Sr2NbPbO6 (P4/mmm) by r2SCAN → average volume per atom 15.1 Å^3/atom
CsCl-type ScCu by PBE → average volume per atom 17.3 Å^3/atom [expt.: volume 17.26 Å³/atom (diffraction)]
TaSi3C4 (P3m1), -1.6% strain applied along the [0001] axis by GFN1-xTB (tight binding) → average volume per atom 11.8 Å^3/atom
Sc3In2N5 (I4/mmm) by optB86b-vdW → average volume per atom 11.9 Å^3/atom
MgZnS2 (Cm) by r2SCAN → average volume per atom 21.1 Å^3/atom
Cd3ZnSeTe3 (R3m), at 1.5 GPa by PET-OMat-S (machine-learned potential) → average volume per atom 31.8 Å^3/atom
Sr2N (R-3m) by r2SCAN+D3(BJ) → average volume per atom 29.2 Å^3/atom
Hg2STe (P3m1) by revPBE+U → average volume per atom 33.0 Å^3/atom